Computed values

Compound & Symmetry & System & Method & Remark & Result & experimental value \\
\hline
OsWTa2 & No. 131 & - & DFT (PBE) & - & calculated VBM–CBM gap 0.00 eV & - \\
CsBaPt2As2 & P-6m2 & - & DFT (r2SCAN) & - & largest atom-resolved magnetic moment 0.08 μB; saturation magnetisation μ_0M_s 0.03 T; magnitude of the spin polarization at the Fermi level 13 %; energy by which FM order is favored over the best competing order 0.9 meV per magnetic atom & - \\
V2ClF3 & No. 166 & - & DFT (r2SCAN) & - & volume per atom 16.3 Å³ per atom & - \\
P3N5 & Imm2 & - & DFT (PBE) & - & calculated smallest valence-to-conduction band separation at the same k-point 3.20 eV & - \\
ScVSi & P4/nmm & - & DFT (r2SCAN) & - & net magnetization 0.20 μB per atom & - \\
MnZnMg6O8 & No. 123 & - & r²SCAN+U & - & ΔH_f -2.72 eV atom⁻¹ & - \\
Bi2GaTe3Cl3 & P-3 & no spin & r²SCAN+rVV10 & - & volume per atom 30.4 Å³ per atom & - \\
Sn2MgF6 & No. 156 & - & DD-r²SCANH with spin-orbit coupling & - & smallest vertical gap relative to the band gap E_g, both from DD-r2SCANH 0.25 eV & - \\
Tc2CaSi2 & No. 139 & - & DFT (PBEsol) & - & ρ_calc 5.72 g/cm³; density of states at the Fermi energy 0.70 per eV per atom & - \\
TlNaK2F6 & No. 225 & - & hybrid DFT (HSE06) & - & calculated VBM–CBM gap 5.70 eV & - \\
Ta5Ge3B & No. 193 & - & DFT (PBE) & - & ΔH_f -0.45 eV atom⁻¹ & - \\
ZnSmCsTe3 & No. 63 & - & hybrid DFT (HSE06) & 4f levels left out & calculated smallest valence-to-conduction band separation at the same k-point 2.08 eV & - \\
CsBrO3 & No. 160 & - & DFT (PBE) & - & ΔH_f -0.64 eV atom⁻¹ & formation enthalpy -376 kJ/mol (298.15 K, National Bureau of Standards evaluation of thermochemical measurements) \\
Co9O10 & No. 5 & - & r²SCAN+U & - & volume per atom 12.3 Å³ per atom & - \\
CoMn2F6 & P2/m & - & r²SCAN+U & - & largest atom-resolved magnetic moment 4.29 μB; saturation magnetisation μ_0M_s 0.72 T; energy by which FM order is favored over the best competing order -14.5 meV per magnetic atom & - \\
Be2MgH6 & No. 5 & - & DFT (r2SCAN) & - & net magnetization 0.00 μB per atom & - \\